Crystal; Space group; Case; Method; Remark; Result; observed
LiSmPd2P2; #164; -; DFT (PBEsol); -; "mass density 7.478 g/cc; nearest-neighbor distance averaged over all atoms 2.533 angstrom; a 4.100 angstrom; c 6.592 angstrom; Pd-site bond length averaged over the 7 nearest neighbours 2.507 angstrom"; -
UNi5Si3; #123; -; PET-OMat-S (machine-learned potential); -; formation energy -0.49 eV atom⁻¹; -
Sr3Al3Si2SbO14; #150; -; r2SCAN meta-GGA; -; "Hill shear modulus 56.92 GPa; VRH Young's modulus 146.6 GPa; elastic stiffness constant C11 173.2 GPa; elastic stiffness constant C12 74.56 GPa; elastic stiffness constant C13 82.43 GPa"; -
TiTe3Se; #40; -; r2SCAN meta-GGA; -; formation energy -0.52 eV atom⁻¹; -
Gd2Co2B3C; P1; at 3 GPa; DFT (PBEsol); -; "longest Gd–neighbour distance in the first coordination sphere 3.090 angstrom; relative volume change -1.901 %"; -
Sr3SnGe5P6; Cm; -; r2SCAN meta-GGA; -; mean atomic volume 22.9 A^3/atom; -
Hf2Pt2Co2ZnGa; #115; uniaxially strained by +2.25% along [110], zero transverse strain; r2SCAN meta-GGA; -; net magnetic moment μ 0.38 μ_B/atom; -
PuCo2Si2; #69; uniaxial [100] strain of +2.25%; HSE06 hybrid DFT; -; net magnetic moment μ 0.00 μ_B/atom; -
As4SO7; #2; P = 4.5 GPa; sX-LDA; -; calculated minimum direct energy gap 3.515 eV; -
Hf2VS4Te2; #8; -; PBEsol+DMFT; -; "largest paramagnetic-state d-shell local moment at long times 1.409 Bohr magnetons; maximum instantaneous local moment of a d shell 2.141 Bohr magnetons; ratio of the quasiparticle effective mass to the band mass 2.217"; -
NbIr4Al; #216; -; HSE06 hybrid DFT; -; minimum optical phonon frequency ω_min at the Γ point (imaginary modes negative) -135.7 cm^-1; -
TaSn2Pt2Se10; P-3m1; +1.6% uniaxial strain along [1-100]; rVV10; -; mean atomic volume 24.3 A^3/atom; -
RaMnTeO6; #149; P = 2 GPa; SCAN; -; mean atomic volume 14.8 A^3/atom; -
Zn2PN3; Cmc21; -; HSE06 hybrid DFT; -; calculated electronic band gap 4.17 eV; band gap = 4.2 eV (powder, N K-edge X-ray emission and absorption spectroscopy)
Li2NbVSe4; #187; -; r2SCAN meta-GGA; -; minimum optical phonon frequency ω_min at the Γ point (imaginary modes negative) 48.12 cm^-1; -
Y6CoBiSb; #174; biaxially strained by +3% in the (10-10) plane; DFT (PBEsol); -; calculated electronic band gap 0.00 eV; -
FeCu3; #139; -; r2SCAN meta-GGA; -; "longitudinal acoustic velocity (polycrystalline average) 5.084 km s⁻¹; aggregate shear-wave velocity VS 2.428 km s⁻¹; Debye temperature from elastic wave velocities 357.8 K"; -
ScNbRu; #47; -; DFT-LDA; doubtful: it includes the strain energy of another functional's geometry; formation energy -0.25 eV atom⁻¹; -
CuAl2PSe2; #119; -; SevenNet-0 (machine-learned potential); -; minimum optical phonon frequency ω_min at the Γ point (imaginary modes negative) 64.88 cm^-1; -
RuFe3Ga4; #123; -; DFT (PBEsol); -; "elastic stiffness constant C13 168.6 GPa; elastic stiffness constant C33 284.4 GPa; elastic stiffness constant C44 128.2 GPa; maximum spin magnetic moment on a single atom 0.890 Bohr magnetons; polycrystalline Poisson's ratio ν (Hill average) 0.299; longitudinal acoustic velocity (polycrystalline average) 5.867 km s⁻¹"; -
Mg4Pt2GaSn; #187; uniaxial [1-100] strain of -0.5%; DFT (PBEsol); -; mean atomic volume 18.5 A^3/atom; -
Hf2FeN; #194; -; PBEsol+DMFT; -; "largest paramagnetic-state d-shell local moment at long times 0.576 Bohr magnetons; maximum instantaneous local moment of a d shell 1.814 Bohr magnetons; ratio of the quasiparticle effective mass to the band mass 1.781"; -
Sn2Te2Se; #36; uniaxial [100] strain of -2.25%; DFT (PBEsol); -; "density of states N(E) averaged over approximately EF ± 0.2 eV 0.467 states/eV per atom; strain energy 1.060 meV per atom; uniaxial stress σ (positive in tension) -0.620 GPa"; -
Pd4Au5; C2/m; -; MS-PBEl; -; density of states N(E) averaged over approximately EF ± 0.2 eV 0.626 states/eV per atom; -
Ca8Mg6AlCd; #65; -; SevenNet-l3i5 (machine-learned potential); without LO-TO splitting; maximum zone-center phonon frequency (no LO-TO splitting) 184 cm^-1; -
K5FeO4; #59; -; PBE+U; -; "a 7.893 angstrom; lattice constant b 8.338 angstrom; c 6.274 angstrom"; -
ScTiMn2Cu8Ga4; I4/mmm; -; r2SCAN meta-GGA; -; "mass density 7.626 g/cc; nearest-neighbor distance averaged over all atoms 2.568 angstrom; a 6.018 angstrom; c 11.90 angstrom; Sc-site bond length averaged over the 14 nearest neighbours 2.807 angstrom"; -
Mo2GaC MAX phase; #194; uniaxial [0001] strain of -1.6%; MS0; -; mean atomic volume 13.1 A^3/atom; -
Mn2IrCo2PtAl2; #115; -; DFT (PBEsol); without LO-TO splitting; maximum zone-center phonon frequency (no LO-TO splitting) 361 cm^-1; -
LiPt4PdSb; #123; -; HSE12s; -; density of states N(E) averaged over approximately EF ± 0.2 eV 0.380 states/eV per atom; -
SrTiF6 (strontium hexafluorotitanate); #225; -; DFT (PBEsol); -; mean atomic volume 19.5 A^3/atom; -
Ta2Cr3Fe; #166; -; r2SCAN meta-GGA; -; "a 4.794 angstrom; c 12.26 angstrom; mass density 11.71 g/cc; nearest-neighbor distance averaged over all atoms 2.550 angstrom"; -